## Cd₂HgSTe₂ in Imm2, #44, (010)-oriented surface, 4.5 Å slab
r2SCAN+rVV10 results
electron affinity (EA): 4.2 eV

## MgCdZn₃Se₅ in Imm2, #44, (100)-oriented surface, 8.2 Å slab
BLYP results
calculated band gap: 2.0 eV

## Sc₂Sb₄Se₆Te₃ in P1, #1
r2SCAN results
calculated maximum gap around the Fermi energy: 0.837 eV
calculated ε(lowest unoccupied) − ε(highest occupied): 0.837 eV

## Mo₆PtAl in Pm3̄, #200
PBEsol results
DOS near EF (about ±0.4 eV): 0.653 states/eV per atom

## CoPtSi₄ in R3̄m, #166, (112̄0)-oriented surface, 7.7 Å slab
PBE results
remark: doubtful: it includes the strain energy of another functional's geometry
surface formation energy: 1.3 J/m2

## Nb₄PBr in P4mm, #99, (110)-oriented surface, 4.8 Å slab
PBE results
surface formation energy: 1.0 J/m2

## zinc-blende HgSe in F-43m, (110) surface, 13.0 Å film
LDA results
ionization energy: 5.5 eV
experiment: HgSe (F-43m): ionisation energy 5.8 eV (photoelectric threshold)

## MnNbAs₂, (10-10) film, thickness ≈ 9 Å, Bi substituted for the outermost As
PBE results
⟨dNN⟩: 2.562 Å
vertical distance between the top and bottom atoms: 9.599 Å
minimum distance d_min from a substitution site to any atom in the rest of the slab: 2.878 Å

## SbIn₂Bi₃ in P6̄m2, #187, Si incorporated on the In sublattice (Si_In), 1 of 8 replaced
PBE results
unit cell dimension a: 4.270 Å
unit-cell edge length c: 12.05 Å
average distance from the impurity site to the 6 nearest atoms: 2.919 Å
relative change in mean atomic volume: -2.044 %

## YScO₃ in R3c, #161
PBE results
largest normal-mode wavenumber at the simulation cell's Brillouin-zone center: 618.3 1/cm

## RuRh in C2/m, #12, (001)-oriented surface, 4.1 Å slab
PBEsol results
E_vac − EF: 5.1 eV

## LaP3O9 in C2221, N substituting for O (site 4 of 5), 1 in 18
r2SCAN results
ΔE_sub: 5.2 eV

## Al₅BN₄P₂ in P3m1, #156
LDA results
DOS near EF (about ±0.4 eV): 0.117 states/eV per atom

## PtNi₃Si₈ in P4/mmm, #123, Cu incorporated on the Ni sublattice (Cu_Ni) (site 1 of 2), 1 of 6 replaced
BLYP results
DOS near EF (about ±0.4 eV): 0.316 states/eV per atom

## rock-salt LaSb in Fm-3m, (110) surface, 9.1 Å film
MACE-MPA-0 (machine-learned potential) results
surface formation energy: 0.9 J/m2

## InAlO3 in R32, neutral In vacancy, 40-atom cell
mBJ results
calculated maximum gap around the Fermi energy: 2.208 eV
calculated ε(lowest unoccupied) − ε(highest occupied): 1.414 eV

## FeB in Cmcm, #63
PBEsol results
magnetic moment per atom: 0.6 μB per atom
experiment: FeB (Pnma): saturation moment per atom 0.56 μB (extrapolated to 0 K)

## rock-salt ZrN in Fm-3m
PW91 results
remark: doubtful: it includes the strain energy of another functional's geometry
ΔEf: -1.8 eV/atom
experiment: formation enthalpy -364.9 kJ/mol, or -1.891 eV/atom (NaCl type, 298 K)

## TiAlGa2O6 in R3
MACE-MPA-0 (machine-learned potential) results
volume: 10 Å3/atom

## InSbSeTe₂ in R3m, #160, sheet, 2L
PBE+D3(BJ) results
remark: doubtful: the gap is so narrow that the bands may be crossed or inverted
calculated band gap: 0.1 eV

## NaLiTaNbO₆ in R3, #146
MACE-MPA-0 (machine-learned potential) results
elastic modulus C44: 47.56 GPa
largest normal-mode wavenumber at the simulation cell's Brillouin-zone center: 896.0 1/cm
formation energy referenced to the R3 phases of Li₂TaNbO₆ and Na₂TaNbO₆: 17.70 meV per atom
Poisson's ratio νH in the Hill approximation: 0.259
longitudinal wave speed cL in a polycrystal: 5.560 km s⁻¹
polycrystalline shear wave velocity: 3.172 km s⁻¹

## rhombohedral BiAlO3 in R3c, (11-20) surface, 5.4 Å film
optB88-vdW results
ionization energy: 4.4 eV

## ordered Ge₀.₈₇₅Si₀.₁₂₅ in Pmn2₁, #31, Al incorporated on the Si sublattice (Al_Si), 1 of 4 replaced
GFN1-xTB (tight binding) results
calculated ε(lowest unoccupied) − ε(highest occupied): 0.000 eV

## Sc₂GaN₃ in P3̄m1, #164, (101̄0)-oriented surface, 5.4 Å slab
PBE results
calculated Eg^dir: 2.145 eV

## Sc3AlO6 in R3
MACE-MPA-0 (machine-learned potential) results
polycrystalline shear wave velocity: 4.816 km s⁻¹
Debye temperature from elastic constants: 717.4 K

## InGaSe2 in P63mc, sheet, 1 layer
HSE06@PBE results
calculated band gap: 2.3 eV

## Pd₂Ni₂GeSi₃ in Pm, #6
PBE results
unit cell dimension a: 5.568 Å
cell length b: 3.380 Å
unit-cell edge length c: 5.988 Å

## GeS, sheet
PBEsol results
electron affinity (EA): 3.5 eV

## orpiment (As2S3) in P21/c
r2SCAN+D3(BJ) results
ΔEf: -0.2 eV/atom
experiment: formation enthalpy -22.156 kcal/mol (orpiment, 298 K)

## Ge4S2SeTe, neutral Ge-on-Se antisite in a sheet, 32-atom cell, from the pure elements
WC results
remark: doubtful: it includes the strain energy of another functional's geometry
formation energy E_f: 1.8 eV

## α-GaN
PBEsol results
volume: 11 Å3/atom
experiment: volume 11.52 Å³/atom (diffraction)

## Ga5PAs4 in Cm, neutral As-on-Ga antisite (site 4 of 5), 30-atom cell, from the pure elements
PBE results
remark: doubtful
formation energy E_f: 2.0 eV